Simulation summary

Q: What does LDA give for MnTe (space group Fm-3m, No. 225)?
A: The avg. Fermi velocity vF is 4.910 10⁵ m/s, the DOS spin polarization near EF is -45.62 % and the max. atomic spin moment ms is 3.657 μB.
As measured, MnTe (NiAs type, P63/mmc) has an ordered moment of 5 μB (for Mn).

Q: What does r2SCAN0 give for Li3AlAs2Mo2O14 (space group P-1, No. 2)?
A: The theoretical bandgap is 5.40 eV.

Q: What does GGA-PBE give for TiNb4C2N3 (space group R-3m, No. 166)?
A: The volume is 10.8 Å³ per atom.

Q: What does MACE-MPA-0 (machine-learned potential) give for LiNbO3 (space group P4mm)?
A: The volume is 13.4 Å³ per atom.
Measurements on LiNbO3 (R3c) find a volume of 10.62 Å³/atom (293 K, diffraction).

Q: What does LDA give for CsCrP2Se7 (space group C2, No. 5)?
A: The magnetic moment per atom is 0.27 μB per atom.

Q: What does GGA-PBEsol give for CLYC (Cs2LiYCl6) (remark: doubtful)?
A: The mh* (harmonic average over directions) is 1.496 mₑ.

Q: What does GGA-PBEsol give for LiRuPb2 (space group Fm-3m)?
A: The ΘD (elastic) is 156.5 K.

Task: estimate the MACE-MPA-0 (machine-learned potential) result for Hf2MoN3 (space group I4/mmm, No. 139).
Answer: volume 11.3 Å³ per atom

Task: estimate the r²SCAN result for ordered W0.625Mo0.375 (space group P2, No. 3) (under an applied pressure of 16 GPa).
Answer: longest Mo bond length in the first coordination shell 2.702 Å and relative volume change -4.681 %

Task: estimate the revPBE result for Ga6P4SbAs (space group Pm, No. 6) (-3.6% equibiaxial strain in (001)) (remark: doubtful: the gap is so narrow that the bands may be inverted).
Answer: mh* (harmonic average over directions) 0.202 mₑ

Q: What does GFN1-xTB (tight binding) give for NbWMoS6 (space group Cm, No. 8) (-3% equibiaxial strain in (010))?
A: The theoretical bandgap is 0.00 eV.

Task: estimate the GGA-PBEsol result for a 2D sheet of W2MoS4Se2.
Answer: unit-cell parameter a 3.186 Å, b-axis lattice constant 16.54 Å, average nearest-neighbor distance 2.422 Å, thickness t measured between outermost atomic centres 3.299 Å, minimum first-shell distance around Se 2.513 Å and longest Se bond length in the first coordination shell 2.525 Å

Task: estimate the GGA-PBEsol result for PtNiSi2 (space group Pmc21) (+4.5% shear strain between [100] and [010]).
Answer: average nearest-neighbor distance 2.310 Å, minimum first-shell distance around Si 2.280 Å and longest Si bond length in the first coordination shell 2.811 Å

Q: What does MACE-MPA-0 (machine-learned potential) give for α-B6O (uniaxial [0001] strain of -1.5%)?
A: The total energy per atom referenced to zero strain is 2.260 meV per atom and the σ (uniaxial, tension positive) is -6.639 GPa.

Q: What does r²SCAN give for a 2D sheet of PtTe2?
A: The theoretical Eg^dir is 1.291 eV.

Task: estimate the SevenNet-l3i5 (machine-learned potential) result for MoWN2 (space group P-6m2) (P-6m2 order with 8% unlike pairs).
Answer: volume 10.4 Å³ per atom